Simulation summary

Calculations on full-Heusler Co2MnSi with LAK yield a mean atomic volume of 11.3 Å^3/atom. In experiments on Co2MnSi (Fm-3m), the volume is 11.09 Å³/atom (diffraction). With PET-OMat-S (machine-learned potential), we obtain for ordered Si0.5Ge0.5 in P3m1, trigonal (remark: without LO-TO splitting) a highest phonon wavenumber at q = 0 (without LO–TO splitting) of 467 cm⁻¹. In the lab, Si0.5Ge0.5 (diamond-type random alloy, Fd-3m) shows a highest zone-centre phonon of 490 cm⁻¹ (film, 300 K, Raman scattering). With PBEsol, we obtain for Sn2GeSiO8 in C2, monoclinic an incompressibility of 8 GPa. With LAK, we obtain for ordered Hf0.4Zr0.6O2 in C2/m, monoclinic (remark: doubtful) a direction-averaged hole mass mh (harmonic mean) of 0.718 m₀. Calculations on BaAlBO3F2 in P-62c, hexagonal with HSE06@PBE yield a calculated Eg^dir of 8.438 eV. When BaAlBO3F2 (P-62c) is measured, the optical gap is 7.52 eV (UV absorption edge). Calculations on SnGe in Fm-3m with PBE (remark: doubtful) yield an average Fermi velocity of 13.49 10⁵ m/s. Calculations on cubic InP in F-43m, cubic with WC yield a direction-averaged hole mass mh (harmonic mean) of 0.095 m₀. Experiment gives it a hole mass of 0.4 m_e (sphalerite). Calculations on wurtzite ZnSe (+2% biaxial strain in (0001), no Poisson relaxation) with HSE06@PBE yield a calculated Eg^dir of 2.000 eV. When unstrained ZnSe (wurtzite, P63mc) is measured, the band gap is 2.8 eV (300 K, direct).